{"compound": "MgInAlSe₄", "space_group": "I4̄", "method": "SevenNet-0 (machine-learned potential)", "volume [Å³ per atom]": 28}
{"compound": "Zr₂WGe₂", "space_group": "P4/mbm", "method": "HSE06", "remark": "without LO-TO splitting", "top zone-centre optical mode [cm⁻¹]": 303}
{"compound": "Pd₂PtCd₂Se₈", "space_group": "C2/m", "method": "PBEsol", "volume [Å³ per atom]": 22}
{"compound": "Ag2TeI6", "space_group": "R-3", "method": "rVV10", "remark": "doubtful", "CBM effective mass [mₑ]": 0.79}
{"compound": "SnGe₂Si₂", "space_group": "Imm2", "method": "HSE06", "calculated lowest direct band-gap energy E_dir [eV]": 0.595}
{"compound": "Co3Ni2Cu", "space_group": "C2/m", "method": "EAM (force field)", "volume [Å³ per atom]": 11}
{"compound": "MnCu₄Hg₅", "space_group": "P4/mmm", "method": "rSCAN", "remark": "doubtful", "spin polarisation of the electronic states near the Fermi level [%]": -11.31}
{"compound": "V₆WSi", "space_group": "Pm3̄", "method": "HSE06", "ν_VRH": 0.325, "longitudinal wave speed c_L in a polycrystal [km s⁻¹]": 6.459, "aggregate shear-wave velocity V_S [km s⁻¹]": 3.290, "Debye temperature from elastic constants [K]": 463.2}
{"compound": "Nb₇Sn", "space_group": "I4/mmm", "method": "PBEsol", "mass density [g/cm^3]": 8.880, "mean distance to the closest neighbouring atom [Å]": 2.820, "cell parameter a [Å]": 4.649, "cell length c [Å]": 13.31, "mean first-shell distance at the Nb site [Å]": 2.983}
{"compound": "SiS2", "space_group": "C2/c", "lab value": "SiS2 (Ibam): formation enthalpy -250 kJ/mol (298 K, thermochemical tables)", "method": "r2SCAN", "ΔH_f [eV atom⁻¹]": -0.5}
{"compound": "Ag₇Ga₂", "space_group": "P3̄m1", "method": "PBEsol", "electronic density of states near the Fermi level (within about 0.2 eV) [states/eV per atom]": 0.270}
{"compound": "Cu2TiSe2Te", "space_group": "Imm2", "system": "on the lattice of Cu2SnSe2Te", "method": "LDA", "calculated energy gap [eV]": 0.2}